Simulation summary

compound; symmetry; case; theory; remark; average volume per atom [Å³/atom]; measured
rhombohedral elemental selenium; #166; at 4 GPa; HSE06+D3(BJ); -; 21.9; Se (P21/c) at ambient pressure: volume = 28.47 Å³/atom (173 K, diffraction)
InAl5B2N8; P3m1; -; PET-OMat-S (machine-learned potential); -; 10.1; -
wurtzite zinc telluride; #186; +3% biaxial strain in the (11-20) plane; Stillinger-Weber (force field); -; 29.3; unstrained ZnTe (P63mc): volume = 27.59 Å³/atom (diffraction)
trigonal WMo2TaSe8; #156; -; r2SCAN+D3(BJ); -; 20.9; -
ZrNi2Al5; I4/mmm; -; r²SCAN; -; 14.4; -
tetragonal MnPd2PtNi4; #123; -; SevenNet-0 (machine-learned potential); -; 12.8; -
trigonal mercury(II) sulfide; #156; -; HSE; -; 26.0; HgS (F-43m): volume = 25.05 Å³/atom (diffraction)
orthorhombic TaRuCu2; #59; -; SevenNet-l3i5 (machine-learned potential); -; 13.9; -
Fe4N3; I4/mmm; spins alternating (110) planes; GGA-PBEsol; -; 8.4; -
trigonal W2Mo2SSe7; #156; +0.5% biaxial strain in the (0001) plane; r2SCAN+rVV10; -; 20.5; -
GeF2; P4/nmm; -; HISS; -; 12.5; GeF2 (P212121): volume = 16.73 Å³/atom (diffraction)
orthorhombic SrCu2SiSe4; #23; -; DFT-LDA; -; 21.5; -
tetragonal Ca2FeO3Cl; #129; -1% biaxial strain in the (001) plane; r²SCAN; -; 14.3; unstrained Ca2FeO3Cl (P4/nmm): volume = 14.44 Å³/atom (diffraction)
orthorhombic ordered Mg0.5Cd0.5Te; #31; -; HSE; -; 34.5; -
monoclinic Sc8C2N2Se3S; #12; -1.5% biaxial strain in the (001) plane; SevenNet-l3i5 (machine-learned potential); -; 15.5; -
tetragonal ScPt2Zn; #123; -; r²SCAN; -; 16.0; -
orthorhombic Ti2TaAl3; #65; -; GGA-PBEsol; -; 15.9; -
tetragonal Ag2MnSiSe4; #82; -; PET-OMat-S (machine-learned potential); -; 25.3; -
TiCoBi; F-43m; -; SCAN; -; 17.5; -
PtHgF6; R-3; +0.8% uniaxial strain along [0001]; SevenNet-0 (machine-learned potential); -; 15.0; -
monoclinic BaPdRhGe2; #5; -; MACE-MPA-0 (machine-learned potential); -; 22.5; -
monoclinic nickel monogermanide; #12; -; SCAN+rVV10; -; 13.2; NiGe (Pnma): volume = 13.40 Å³/atom (diffraction)
C54 RuAl2; -; -1% biaxial strain in the (001) plane; r²SCAN; -; 13.5; -
Cr2CdC; R3m; -; HISS; doubtful: the cell isn't fully relaxed; 13.2; -